DFT results

crystal	space group	system	method	remark	theoretical band gap [eV]	experiment
KO	#189	-	HSE12	-	4.6	-
Bi2TiO5	Cmc21	-	DFT-HSE06	-	3.9	-
LuIn3GaN5	#160	-	r²SCAN+rVV10	-	0.6	-
ZnSe	-	1 GPa	DFT-PBEsol	-	1.3	ZnSe (cubic, F-43m) at ambient pressure: band gap 2.8 eV
LaSc5N6	P-3m1	-	HSE12s+SOC	-	0.5	-
Cd2Zn2SeTe3	#25	-	DFT-HSE06	-	1.6	-
MnAlSi	#139	-	HSE12s	-	0.0	-
Sr2Ta2O7	#63	10 GPa	DFT-HSE06	-	4.4	Sr2Ta2O7 (Cmcm) at ambient pressure: band gap 4.6 eV (powder)
Li2RhSb	#216	-	HSEsol	-	0.0	-
Sb2SO6	#15	-2.25% biaxial strain parallel to (010), zero out-of-plane strain	PBEsol+D3(BJ)	-	2.9	-
Cd3BeSeTe3	#25	with the lattice vectors of Hg3BeSeTe3	DFT-r2SCAN	-	1.4	-
baddeleyite-type TiO2	P21/c	+3% shear strain between [100] and [010]	DFT-HSE06	-	3.8	unstrained TiO2 (anatase, I41/amd): band gap 3.29 eV
half-Heusler TiPtGe	#216	-	PBEsol+SOC	-	0.7	-
Ag2O3	Fdd2	-	DFT-HSE06	-	1.9	-
MnCoRuSn	#47	-	WC	-	0.0	-
PbSiO4	#17	-	AM05	-	1.6	-
Ca3SiO	#74	uniaxial [010] strain of -2.4%	r²SCAN+D4	doubtful: the gap is so narrow that the bands may be crossed or inverted	0.1	unstrained Ca3SiO (Imma): band gap 0.87 eV (powder, diffuse reflectance)
Mg6TiO8	Fm-3m	-	mBJ	-	4.9	-
HfOSe	#129	with the lattice vectors of HfOS	DFT-HSE06	-	1.2	-
MgS	#160	-	DFT-HSE06	-	4.5	-
Sr2Y2O5	#12	-	DFT-HSE06	-	4.9	-
LiCN	Pnma	-	TASK	-	7.1	-
A-type Y2O3	P-3m1	+3.6% shear strain between [0001] and [11-20]	DFT-PBEsol	-	4.1	unstrained Y2O3 (Ia-3): band gap 5.5 eV
Mo2In3Sb	#42	-	DFT-r2SCAN	-	0.0	-
Ba2RuZnO6	#225	uniaxial [111] strain of -1%	DFT-HSE06	not the ground state; doubtful: the cells may be in different spin or electronic states, so their differences needn't come from the stated change	0.9	-
KInS2	#119	-	rev-vdW-DF2	-	1.4	-
MgCd2Zn3S6	Pmm2	-	DFT (LDA)	-	1.7	-
chalcopyrite ZnSnAs2	-	uniaxial [001] strain of -1.6%	DFT-PBEsol	-	0.0	unstrained ZnSnAs2 (I-42d): band gap 0.7 eV (polycrystal, thermal gap from Arrhenius slope of high-temperature conductivity)
Ti4Fe	#87	-	r²SCAN-L	-	0.0	-
MgCdZn2Te2S2	#3	-	DFT-PBEsol	-	1.0	-
BaCa4Cd	#123	-	DFT-r2SCAN	-	0.0	-
Ca2Zn2GeSn	#187	with the lattice vectors of Sr2Zn2GeSn	DFT-HSE06	-	0.0	-